First-principles data

r2SCAN predicts that Y$_2$Si$_2$O$_7$ (Fd-3m, No. 227) has a volume of 10.1 Å³ per atom. In the lab, Y2Si2O7 (C2/m) shows a volume of 12.91 Å³/atom (100 K, diffraction).
r2SCAN+rVV10 predicts that the (20-1) surface of Tl2ThSe3 (P21/m) has a surface energy of 0.26 J m⁻².
the study of a defect (r2SCAN, against HSE06's band edges) predicts that interstitial Co in Cu2In2SeS3 (C2) has a ΔH$_f$ of the defect at E$_F$ = E$_{VBM}$ + E$_g$/2 in its most favorable growth limit of 1.65 eV and a formation energy of the interstitial with the Fermi level at midgap, referenced to the pure element of 1.65 eV.
r2SCAN predicts that Li8CrO6 (P63cm) has a shear modulus G of 53 GPa and a Young's modulus (Y) of 131 GPa.
r2SCAN gives the (10-10) surface of Co3Ga (P63/mmc) a work function φ of 4.73 eV.
HSE06+D3 predicts that Ge$_2$Sb$_2$Se$_5$ (P-3m1, No. 164) has a computed band gap of 0.20 eV.
r2SCAN+rVV10 gives Al$_2$Co$_3$B$_2$ (Cmmm, No. 65) an enthalpy of formation of -0.35 eV/atom.
r2SCAN predicts that InGa2N3 (P63mc) has an enthalpy of formation of -0.39 eV/atom.
r2SCAN+rVV10 gives LaCN$_2$F (Cmcm, No. 63) an enthalpy of formation of -1.94 eV/atom.
HSE06 predicts that G-La$_2$Si$_2$O$_7$ (P2$_1$/c, No. 14) has a computed E$_g$ (direct) of 6.91 eV.
r2SCAN+rVV10 gives the (100) face of CdPb$_2$TeO$_6$ (P2$_1$/c, No. 14) a surface energy of 0.90 J m⁻².
r2SCAN+U gives Ni$_4$Li$_2$Si$_4$O$_{13}$ (P-1, No. 2) a net spin moment of 0.00 Bohr magnetons per atom.
r2SCAN gives InBiTe (Pnma, No. 62) a volume of 36.2 Å³ per atom.
r2SCAN+rVV10 predicts that the (211) face of GaNbCo$_2$ (P4/mmm, No. 123) has a work function φ of 4.25 eV.
r2SCAN gives the (0001) face of Mo$_2$Sc$_{18}$PoO$_{36}$ (P-3, No. 147) a surface energy of 0.89 J m⁻².
r2SCAN gives CsUVO6 (P21/c) an enthalpy of formation of -2.94 eV/atom.